Simulation summary

## monoclinic Al3GaN4 [No. 8], (001)-plane biaxial strain: +0.5%
HSE06@PBE results
theoretical band gap: 4.79 eV
experimental value: Al0.75Ga0.25N (alloy, wurtzite, P63mc): band gap = 5.25 eV (film, 300 K, deep-UV photoluminescence)

## orthorhombic Cu2GeSe3, (001)-plane biaxial strain: +1%
DFT-r2SCAN results
theoretical band gap: 0.00 eV
experimental value: unstrained Cu2GeSe3 (Imm2): band gap = 0.78 eV